Simulation summary

crystal; space group; case; theory; remark; result; measured
orthorhombic ordered In0.5Ga0.5As0.75Sb0.25; Amm2; at the lattice parameters of In2Ga2P3Sb; hybrid DFT (HSE06); -; calculated direct band gap 0.359 eV; -
orthorhombic TiAuZnAl; Pmmm; -; DFT (LDA); -; "density of states within about 0.2 eV of the Fermi energy 0.534 states/eV per atom; average Fermi velocity 4.535 10⁵ m/s"; -
rhombohedral Ge2Si7C; R3m; -; vdW-DF3-opt2; -; density of states within about 0.2 eV of the Fermi energy 0.069 states/eV per atom; -
tetragonal Mg2La2Pd; I4/mmm; at the lattice parameters of Mg2Sc2Pd; DFT (PBEsol); -; lowest ω_opt(Γ) (< 0 if imaginary) 69.82 cm-1; -
monoclinic Cu2CoCrO4; C2/m; +1.2% isotropic strain within the (001) plane; HISS; -; net magnetization 0.00 μB/atom; -
Pd5Sn; R32; on the lattice of Au5Sn; DFT (PBEsol); without LO-TO splitting; ω_max(Γ) 132 cm-1; -
orthorhombic B4P3Sb; Amm2; [100] axis strained uniaxially by -0.75%; GFN1-xTB (tight binding); -; volume per atom 13.0 Å³/atom; -
rhombohedral Sc2In2O; R-3m; -; DFT (PBEsol); -; bulk modulus B 90 GPa; -
monoclinic Ga2SeTe2; Cc; -; sX-LDA; -; calculated direct band gap 1.715 eV; Ga2SeTe2 (defect zincblende, vacancies without long-range order, F-43m): band gap 1.27 eV (optical transmission and reflectance)
triclinic WHfNbO6; P1; at the lattice parameters of WHfTiO6; hybrid DFT (HSE06); -; density of states within about 0.2 eV of the Fermi energy 0.218 states/eV per atom; -
cubic Ba2ZnSeO6; Fm-3m; +2.4% isotropic strain within the (001) plane; DFT (LDA); without LO-TO splitting; ω_max(Γ) 634 cm-1; -
monoclinic NaO3 (sodium ozonide); P21; at 10 GPa; DFT (r2SCAN); doubtful: the cells may differ in a second way, such as a distortion that only some of them made, so their differences needn't come from the stated change; volume per atom 9.8 Å³/atom; NaO3 (Imm2) at ambient pressure: volume 13.33 Å³/atom (diffraction)